compound & symmetry & case & method & remark & result & experiment \\
\hline
Mg3Y2Sb4 & P-43m & - & DFT (PBE) & - & average electron effective mass 0.43 m₀ & - \\
Cd2HgS2Se & P3m1 & -0.8% biaxial strain in the (0001) plane & Stillinger-Weber (force field) & without LO-TO splitting & highest optical phonon frequency at Γ 373 1/cm & - \\
PtAgCu$_2$ & R3m & - & EAM (force field) & without LO-TO splitting & highest optical phonon frequency at Γ 240 1/cm & - \\
Bi$_2$Te$_3$ & - & sheet, +2% biaxial strain in its plane & PW91 & - & lowest optical phonon frequency at Γ (imaginary shown as negative) 34.53 1/cm & - \\
NaLaTi2O6 & Fm-3m & at 12 GPa & r2SCAN meta-GGA & - & G$_{VRH}$ 130.2 GPa; Young's modulus (Voigt–Reuss–Hill average) 332.8 GPa; c$_{11}$ 459.5 GPa; c$_{12}$ 145.0 GPa; c$_{44}$ 114.8 GPa & - \\
CdSb$_2$SnS$_6$ & - & sheet & DFT (PBEsol) & - & E$_{vac}$ − E$_{CBM}$ 4.90 eV & - \\
cubic GaP & - & -1.2% biaxial strain in the (001) plane & DFT (PBE) & - & mean atomic volume 20.5 Å³ per atom & unstrained GaP (F-43m): volume 20.24 Å³/atom (diffraction) \\
SnWO$_5$ & Pm & - & DFT (PBE) & - & lowest optical phonon frequency at Γ (imaginary shown as negative) -121.1 1/cm & - \\
La$_2$CoNi$_7$Zn$_2$ & P$\bar{6}$m2 & +2% biaxial strain in the (0001) plane & DFT (PBEsol) & - & lattice parameter along the a axis 5.137 Å; c lattice constant 7.674 Å; ρ 8.316 g/cm^3; average distance from each atom to its closest neighbor 2.500 Å; shortest Zn nearest-neighbour distance 2.439 Å; longest Zn–neighbour distance in the first coordination sphere 2.456 Å & - \\
Bi$_3$SbTe$_6$ & Pm & - & r2SCAN+D3(BJ) & - & mean atomic volume 34.5 Å³ per atom & - \\
Ba4PbTi5O15 & P4/mmm & - & DFT (PBEsol) & - & computed bandgap energy 1.70 eV & - \\
SiO2 & Fd-3m & +1% biaxial strain in the (111) plane & PET-OMAD-S+D3(BJ) (machine-learned potential) & - & mean atomic volume 17.2 Å³ per atom & unstrained SiO2 (Fd-3m): volume 15.04 Å³/atom (diffraction) \\
KLiTe$_2$ & P6$_3$/mmc & at 3 GPa & DFT (PBEsol) & - & lowest optical phonon frequency at Γ (imaginary shown as negative) -37.18 1/cm & - \\
NbWCN & Pmma & -1.5% biaxial strain in the (001) plane & DFT (PBE) & - & density of states N(E) averaged over approximately E$_F$ ± 0.2 eV 0.230 states/eV per atom; E(ε) − E(0) 10.49 meV/atom; average in-plane stress (tensile positive) -11.04 GPa & - \\
Co$_2$PdPtCu$_4$ & P4mm & -0.75% biaxial strain in the (001) plane & EAM (force field) & - & mean atomic volume 12.3 Å³ per atom & - \\
CaTa$_2$O$_6$ & P4$_2$/mnm & - & PBE+U & - & hole effective mass m$_h$* harmonically averaged over directions 2.511 m₀ & - \\
SrPbTi$_2$O$_6$ & Fm$\bar{3}$m & - & DFT (PBEsol) & - & formation energy per atom -2.79 eV/atom & - \\
antiperovskite Sc$_3$InN & - & - & DFT (PBEsol) & - & lowest optical phonon frequency at Γ (imaginary shown as negative) 152.9 1/cm & - \\
GdNiHg$_2$Ga$_2$ & Cmcm & - & PBE+U & - & mean atomic volume 20.3 Å³ per atom & - \\
MnTe & P6$_3$/mmc & +1% biaxial strain in the (11-20) plane & DFT-LDA & - & net magnetization 0.00 μ_B/atom & - \\
MnFeNi$_6$ & P4/mmm & on the lattice of MnFePd6 & DFT (PBEsol) & - & average distance from each atom to its closest neighbor 2.664 Å; avg. NN distance at the Ni site (12 neighbors) 2.715 Å & - \\
Ge$_2$SbAlSe$_5$ & P3m1 & +0.8% biaxial strain in the (0001) plane & rev-vdW-DF2 & - & perpendicular strain ε$_⊥$ along the (0001) normal -0.712 % & - \\
GaAlAs$_2$ & P$\bar{4}$m2 & -4.5% biaxial strain in the (001) plane, other dimensions held & DFT (PBEsol) & - & average distance from each atom to its closest neighbor 2.382 Å; shortest Al nearest-neighbour distance 2.385 Å; longest Al–neighbour distance in the first coordination sphere 2.387 Å & - \\
LiCuB$_2$C$_2$ & Imm2 & -0.8% uniaxial strain along [001] & DFT (PBEsol) & - & longest B–neighbour distance in the first coordination sphere 1.592 Å; avg. transverse strain ε$_T$ 0.227 % & - \\